Computed values

| crystal | space group | system | theory | remark | result | experimental value |
|---|---|---|---|---|---|---|
| tetragonal SiV2 | I4/mmm | - | PET-OMat-S (machine-learned potential) | - | bulk modulus 187 GPa | - |
| tetragonal Fe5Ga2Si | I4/mmm | +1.5% (001) biaxial strain | PBEsol+DMFT | - | largest lasting moment of a d shell in the paramagnet 2.143 μB; largest instantaneous moment of a d shell 2.478 μB | - |
| cubic Cl3CsPb | Pm-3m | under uniaxial strain of +3% in the [110] direction, other dimensions fixed | PET-OMAD-S (machine-learned potential) | - | energy relative to the unstrained cell 3.526 meV/atom; uniaxial stress, positive in tension 1.013 GPa | - |
| monoclinic C2H4Sb4 | P2_1/c | +2% biaxial (010) strain at constant perpendicular cell length | r²SCAN+D3(BJ) | - | mean distance to the nearest neighbour 1.910 Å; shortest distance from C to its first shell of neighbours 2.143 Å; longest distance from C to its first shell of neighbours 2.311 Å | - |
| tetragonal AgAlInLiS4 | I-4 | sheared by +1.5% between the [001] and [100] axes | SG4 | - | calculated smallest direct gap 1.897 eV | - |
| triclinic NaO4Se | P-1 | - | r2SCAN | - | median energy of the optical transitions 9.768 eV | - |
| rhombohedral In2S4Sc | R-3m | - | rev-vdW-DF2 | - | volume 24.2 Å³/atom | - |
| orthorhombic B2Ga2Ru3 | Cmmm | in the Ru3Al2B2 lattice | LDA | - | density of states within about 0.2 eV of the Fermi level 0.470 states/eV per atom | - |
| Y3Si7 | Cmmm | - | PBEsol | - | formation energy -0.48 eV/atom | - |
| orthorhombic HgMg2SSe2 | Cmc2_1 | - | LDA | - | bulk modulus 57 GPa | - |
| Fe3Pd3Co2 | Pmmm | - | PBEsol | - | magnetic moment 1.59 μB/atom | - |
| trigonal As2Hf3Sb2Zr | P-3m1 | P-3m1 ordering, 5% unlike pairs | optPBE-vdW | - | density of states within about 0.4 eV of the Fermi level 0.293 states/eV per atom | - |
| hexagonal GaMg4Pt2Sn | P-6m2 | - | HSE06 | - | density of states within about 0.2 eV of the Fermi level 0.145 states/eV per atom | - |
| tetragonal Ta4TiW5 | P4/mmm | - | PET-OMAD-S (machine-learned potential) | - | lowest optical phonon at the zone centre (negative if imaginary) 35.74 cm⁻¹ | - |
| triclinic AsIn5Sb2SnTe | P1 | +1% (001) biaxial strain | PET-OMat-S+D3(BJ) (machine-learned potential) | - | volume 34.5 Å³/atom | - |
| 6H-SZn | - | - | LDA | - | volume 19.0 Å³/atom | SZn (4-layer polytype, P63mc): volume 19.81 Å³/atom (diffraction) |
| TlRbLi2Te2 | P4mm | on the lattice of CsRbLi2Te2 | r2SCAN | - | shear modulus (Hill average) 4.84 GPa; Young's modulus (Hill average) 12.50 GPa; elastic constant C11 28.23 GPa; elastic constant C12 0.65 GPa; elastic constant C13 5.23 GPa | - |
| tetragonal CdF6MgTl2 | P4/mmm | - | LDA | - | electron effective mass 0.49 m_e | - |
| cubic Na3SbSe4 | I-43m | - | HSE06 | - | calculated band gap 1.83 eV | - |
| Al3PAs2 | I-4m2 | - | r2SCAN | - | calculated band gap 1.79 eV | - |
| tetragonal F6MgSn | P4/mmm | P4/mmm ordering, 33% unlike pairs | LDA | doubtful: it includes the strain energy of another functional's geometry | energy relative to the Fm-3m order 279.1 meV/atom | - |
| infinite-layer LaNiO2 | - | uniaxial strain ε = +0.8% along [001] | PBEsol | - | density of states within about 0.2 eV of the Fermi level 0.316 states/eV per atom; mean Fermi velocity 4.876 10⁵ m/s; spin polarisation near the Fermi level -9.36 %; largest spin moment on one atom 0.127 μB | - |
| rhombohedral Hf2NiPtSi2 | R3m | - | PBEsol | doubtful | electron effective mass 1.19 m_e | - |
| BaMnAl6 | P4/mmm | - | r2SCAN | - | density of states within about 0.2 eV of the Fermi level 0.450 states/eV per atom; spin polarisation near the Fermi level -40.78 %; shear modulus (Hill average) 23.62 GPa; Young's modulus (Hill average) 62.76 GPa; elastic constant C11 113.7 GPa; elastic constant C12 13.13 GPa | - |
| orthorhombic CdMgO4Sn2 | Pmm2 | - | TASK | doubtful | hole mass (harmonic mean over directions) 1.307 m_e | - |
| orthorhombic CuLa3 | Pnma | -0.75% (001) biaxial strain | PBEsol | - | calculated band gap 0.00 eV | - |
| NiAs-type BaO | P6_3/mmc | in the RaO lattice | HSE06 | - | calculated smallest direct gap 3.857 eV; median energy of the optical transitions 8.570 eV | unstrained BaO (NaCl type, Fm-3m): smallest direct gap 3.98 eV (single crystal, 2 K, direct gap at X point) |
| CrVMoN3 | P3m1 | - | PBEsol | doubtful | density 7.475 g/cm³; mean distance to the nearest neighbour 2.040 Å; lattice constant a 2.911 Å; lattice constant c 7.290 Å; mean distance from the Mo site to its 6 nearest neighbours 2.159 Å | - |
| orthorhombic CaPdSi3 | Cmmm | - | PBEsol | without LO-TO splitting | highest zone-center phonon 479 cm-1 | - |
| monoclinic Cd2Se3TeZn2 | C2 | +1% (001) biaxial strain | HSE06 | - | calculated smallest direct gap 1.638 eV; hole mass (harmonic mean over directions) 0.267 m_e; energy relative to the unstrained cell 1.040 meV/atom; mean in-plane stress, positive in tension 0.734 GPa | - |
| CoNi | P4/nmm | - | optB86b-vdW | - | magnetic moment 1.09 μB/atom | CoNi (Fm-3m): saturation moment per atom 1.2 μB (extrapolated to 0 K and infinite field, magnetic induction) |
| Zn2OCl2 | Fddd | +1.5% uniaxial strain along [001], other dimensions held | PBEsol | - | electron effective mass 0.30 m_e | - |